According to SevenNet-0 (machine-learned potential), Cs₄RbAuO₂Te (space group P4/mmm) has an E_f of -1.0 eV/atom.
According to HSE06 hybrid DFT, AgAlO₂ (space group Pna2₁) (+1% biaxial strain in the (001) plane) has an E_onset (α = 10 μm⁻¹) of 4.991 eV, a reflectance R at λ = 589 nm of 9.312 %, a n(589 nm) of 1.878, an extinction coefficient k at 589 nm of 0.000, a n(193 nm) of 2.084 and an extinction coefficient k at 193 nm of 0.499.
At the DFT (PBEsol) level, WCu₂Co (space group R-3m) shows a total magnetic moment per atom of 0.4 μB per atom.
According to PET-MAD-S 1.6+D3(BJ) (machine-learned potential), C₂F₆Br₅SeTa (space group Cmc2₁) has a V/N of 23 Å^3/atom.
According to BLYP, a 2D form of CdBr₂ (-1% uniaxial strain in its plane, at right angles to a shortest lattice vector) has an E_vac − E_CBM of 4.2 eV.
According to r2SCAN+D3(BJ), C₂H₇NS (space group Cc) (at 1.5 GPa) has a calculated energy band gap of 4.1 eV.
According to DFT (PBEsol), Zr2Co4MgZn (space group Amm2) has an E_f of -0.2 eV/atom.
At the DFT (PBEsol) level, PdPbS (space group Pca2₁) shows a θD^el of 232.7 K.
At the HSE06 hybrid DFT level, Hf₂FeN (space group R-3m) shows a largest atomic spin magnetic moment of 2.470 μ_B.
At the DFT-LDA level, Pt₅Cu₃ (space group P4/mmm) shows an electronic density of states near the Fermi level (within about 0.2 eV) of 1.196 states/eV per atom.
According to HSE06 hybrid DFT, InGa₆As₇ (space group R3m) (-0.8% biaxial strain in the (0001) plane) has a calculated energy band gap of 1.0 eV.
At the PET-MAD-S 1.6 (machine-learned potential) level, NbIrSi (space group Pnma) shows an E_f of -0.9 eV/atom.
According to HSE06 hybrid DFT, PtPd₂In (space group P4/mmm) (remark: doubtful: it includes the strain energy of another functional's geometry) has an E_f of -0.6 eV/atom.
According to r2SCAN-L, Ca₃IrO₆ (space group Fm-3m) has a V/N of 14 Å^3/atom.
According to HSE06+D3, CClF₃ (space group Cmc2₁) has a calculated minimum direct energy gap of 8.695 eV.
According to DFT (PBEsol), MnFe₂Al₃ (space group Cmmm) (at 6 GPa) has a longest Mn–neighbour distance in the first coordination sphere of 2.883 Å and a relative change in volume ΔV/V0 of -3.198 %.
According to DFT-LDA, La2Co2PbGe3Si2 (space group Iba2) has an electronic density of states near the Fermi level (within about 0.4 eV) of 0.384 states/eV per atom.
When MoS2 (phase not stated) is measured, the Young's modulus is 270 GPa (single and few-layer). At the r2SCAN+rVV10 level, MoS₂ (space group C2/m) shows a Voigt–Reuss–Hill shear modulus of 35.01 GPa, a Young's modulus E in the Hill approximation of 86.55 GPa and a Poisson's ratio νH in the Hill approximation of 0.236.
At the HSE12 level, TiNBr (space group R-3m) shows a calculated energy band gap of 1.7 eV.
At the OFR2 level, C₂H₈ClN₅O (space group P-1) shows a calculated minimum direct energy gap of 4.565 eV.
According to DFT (PBEsol), Cd₂WNbN₄ (space group P-6m2) (at 2.5 GPa) has a reflectance R at λ = 589 nm of 34.21 %, a n(589 nm) of 3.369, an extinction coefficient k at 589 nm of 1.181, a n(193 nm) of 2.416 and an extinction coefficient k at 193 nm of 2.451.
At the DFT-LDA level, CdSn₄Te₅ (space group I4/mmm) shows an electronic density of states near the Fermi level (within about 0.2 eV) of 0.123 states/eV per atom.
At the DFT (PBEsol) level, SrB₂S₄ (space group Cccm) shows a calculated energy band gap of 2.3 eV.
According to MACE-MPA-0 (machine-learned potential), Sn3Ge2Si (space group P3m1) has a Voigt–Reuss–Hill shear modulus of 16.00 GPa, a Young's modulus E in the Hill approximation of 43.40 GPa, a C11 of 70.54 GPa, a C12 of 38.16 GPa, a C13 of 36.97 GPa and a C33 of 90.47 GPa.
When VO2 (P21/c) is measured, the volume is 9.79 Å³/atom (diffraction). According to BEEF-vdW, VO₂ (space group Fm-3m) has a V/N of 9 Å^3/atom.
According to DFT (PBEsol), MgSn₂HgTe₄ (space group P2/m) has an E_f of -0.3 eV/atom.
According to HSEsol, Hf3S2Se2Te2 (space group P3m1) has an electronic density of states near the Fermi level (within about 0.2 eV) of 0.097 states/eV per atom.
At the MACE-MPA-0 (machine-learned potential) level, Ni₅GaP (space group P4/mmm) shows a C44 of 89.94 GPa, a Poisson's ratio νH in the Hill approximation of 0.322, a longitudinal wave velocity of the polycrystalline aggregate of 5.842 km s⁻¹, a vt (polycrystal) of 2.994 km s⁻¹ and a θD^el of 440.1 K.
At the MACE-MPA-0 (machine-learned potential) level, Be₂STe (space group Pmc2₁) shows a V/N of 19 Å^3/atom.
According to MACE-MPA-0 (machine-learned potential), Ti₆NbAl₅ (space group P2/m) has a Voigt–Reuss–Hill shear modulus of 52.61 GPa, a Young's modulus E in the Hill approximation of 138.7 GPa, a Poisson's ratio νH in the Hill approximation of 0.318, a longitudinal wave velocity of the polycrystalline aggregate of 6.765 km s⁻¹, a vt (polycrystal) of 3.495 km s⁻¹ and a θD^el of 457.1 K.
According to PET-MAD-S 1.6 (machine-learned potential), Ag2BiGaSe4 (space group P-1) (P-1 order) has an E_f of -0.4 eV/atom.
At the optPBE-vdW level, MoRuIrO₆ (space group P3m1) shows a total magnetic moment per atom of 0.2 μB per atom.